Calculated properties

Calculations on As1 Ga3 In3 P5 (space group Cm) with MACE-MPA-0 (machine-learned potential) yield a shear modulus (Hill average) of 32.98 GPa, a Young's modulus (Hill average) of 85.34 GPa, a Poisson's ratio (Hill average) of 0.294 and a Vickers hardness (empirical estimate) of 4.980 GPa.
With HSE06@PBE, we obtain for the neutral Se vacancy (V_Se) in Ag2 Al1 Ga1 Se4 (space group I4̄) (40-atom cell) a theoretical widest gap near the Fermi level of 1.998 eV and a theoretical gap between filled and empty levels of 1.998 eV.
Calculations on O1 S1 Zn2 (space group P4̄m2) with BLYP yield a volume of 16.7 Å³/atom.
With AM05, we obtain for the (112̄0) surface plane of Hg1 S2 Zn1 (space group R3m) (7.9 Å film) a surface energy of 0.31 J/m2.
Calculations on the (111) surface plane of cubic Ag₂O (8.1 Å film) with r2SCAN yield an ionization energy of 5.16 eV.
Calculations on Tl2As2TiS6 (space group P-3) with PBE yield a formation energy of -0.54 eV/atom.
With PBEsol, we obtain for a slab model of the (001) surface of Ge2 Ti1 (about 11 Å thick) a lattice constant a of 4.994 Å, a lattice constant b of 8.525 Å, a mean distance to the nearest neighbour of 2.613 Å and a height between the outermost atoms of 8.979 Å.
With revPBE+D3(BJ), we obtain for the neutral Mg vacancy (V_Mg) in Mg1 Si2 (space group R3̄m) (48-atom cell) (remark: doubtful) a density of states within about 0.4 eV of the Fermi level of 0.240 states/eV per atom.
Calculations on the neutral C vacancy (V_C) (site 2 of 3) in C1 Ge1 Si2 (space group P1) (36-atom cell, from the pure elements) with MS2 (remark: doubtful: it includes the strain energy of another functional's geometry) yield a formation energy of 2.00 eV.
Calculations on the neutral Mg self-interstitial (Mgᵢ) in Ag6 Mg1 Zn1 (space group P4/mmm) (32-atom cell, from the pure elements) with LDA (remark: doubtful: it includes the strain energy of another functional's geometry) yield a formation energy of 0.34 eV.
With HSE06, we obtain for the (010) surface plane of Ge2 Sc2 Se1 Te4 (space group Cm) (5.8 Å film) a theoretical band gap of 2.11 eV.
With SevenNet-0 (machine-learned potential), we obtain for the neutral O vacancy (V_O) (next to 1 Ga and 3 In) in Al1 Ga1 In2 O6 (space group P6̄m2) (30-atom cell, from the pure elements) a formation energy of 4.37 eV.
Calculations on a Pb substitutional on Al (Pb_Al) in A15 V₃Al (1 in 8) with PET-OMat-S (machine-learned potential) yield a substitution energy of 1.35 eV.
With LAK, we obtain for a sheet of Sn2Pt2S7Se (space group Cm) (1 layer) (remark: doubtful) an electron affinity of 4.68 eV.
Calculations on Al1 In4 P4 Sb1 (space group I4̄) with PBEsol yield a volume of 25.7 Å³/atom.
With WC, we obtain for the (110) surface plane of B1 HfC (6.6 Å film) (remark: doubtful: it includes the strain energy of another functional's geometry) a surface energy of 3.72 J/m2. Experimentally, HfC (phase not stated) has a mean surface energy of 1.825 J/m² (1773 K, multiphase equilibrium).
With PBE+rVV10L, we obtain for Al6 Cd1 In2 Sb3 Sr3 (space group P31m) a density of states within about 0.4 eV of the Fermi level of 0.317 states/eV per atom.
Calculations on Mo3 Pt1 Se3 Te5 (space group Pm) with PBE (remark: doubtful: it includes the strain energy of another functional's geometry) yield an energy of mixing from PtMo3Te8 and PtMo3Se8 in the Pmm2 structure of 1.409 meV/atom.
With LDA, we obtain for the (100) surface plane of B1 La1 N1 Ni1 (space group P4/nmm) (5.6 Å film) a work function of 3.20 eV.
Calculations on Ga substituting for Ge (site 5 of 9) in SnGe9 (space group Cm) (1 in 27) with GFN1-xTB (tight binding) yield a density of states within about 0.4 eV of the Fermi level of 0.134 states/eV per atom.
With r2SCAN, we obtain for a neutral N vacancy (site 6 of 6) in Ga2AlN3 (space group Cm) (36-atom cell, from the pure elements) a formation energy of 5.28 eV.
Calculations on SiSb2O7 (space group P63/m) with PBEsol yield a volume of 15.0 Å³/atom.
With PBE, we obtain for the (010) surface plane of Ge3 Si2 Sn1 (space group Cm) (8.1 Å film, hydrogen-capped) (remark: doubtful: it includes the strain energy of another functional's geometry) a surface energy relative to the bulk and H2 molecules of 0.245 J/m².
Calculations on a Pb substitutional on Sc (Pb_Sc) in Al1 N2 Sc1 (space group R3̄m) (under +2% of biaxial strain in the (0001) plane ({111} on the underlying cubic axes), 1 in 8) with r2SCAN (remark: doubtful: it includes the strain energy of another functional's geometry) yield a substitution energy of 8.45 eV.
With PBE, we obtain for the neutral Sn vacancy (V_Sn) (next to 6 Te) in Ge1 Se1 Sn2 Te2 (space group P3m1) (24-atom cell, from the pure elements) (remark: doubtful: it includes the strain energy of another functional's geometry) a formation energy of 0.40 eV.
With r2SCAN+D3(BJ), we obtain for a sheet of WMoS2Se2 (space group Cm) (2 layers) a cleavage energy of 0.47 J/m2.
Calculations on the (100) surface plane of Bi1 Cl2 Cu1 S1 (space group Cmcm) (4.0 Å film) with PBEsol+D3 yield a theoretical smallest direct gap of 1.609 eV. In the lab, bulk Bi1 Cl2 Cu1 S1 (orthorhombic Cmcm) shows a band gap of 1.25 eV (powder, UV-vis-NIR diffuse reflectance).
With r2SCAN, we obtain for the neutral Pd vacancy (V_Pd) in Heusler LiPd₂Ge (32-atom cell, from the pure elements) a formation energy of 0.64 eV.
Calculations on the neutral Mg self-interstitial (Mgᵢ) in Mg1 S2 Se1 Zn2 (space group P3m1) (24-atom cell) with revTPSS yield a theoretical widest gap near the Fermi level of 0.794 eV and a theoretical gap between filled and empty levels of 0.343 eV.
With PBE, we obtain for the (010) surface plane of C6 Nb1 Ta5 (space group C2/m) (9.5 Å film) a surface energy of 3.25 J/m2.
Calculations on the (010) surface plane of As2 Ga3 Sb1 (space group Imm2) (18.8 Å film) with PBE yield an ionization energy of 4.58 eV.
With PBEsol, we obtain for the neutral N vacancy (V_N) (next to 1 Ge and 2 Si) in Ge3 N8 Si3 (space group P31c) (28-atom cell) (remark: doubtful) a net spin moment of the cell of 0.500 μB and a largest spin moment on one atom of 0.069 μB.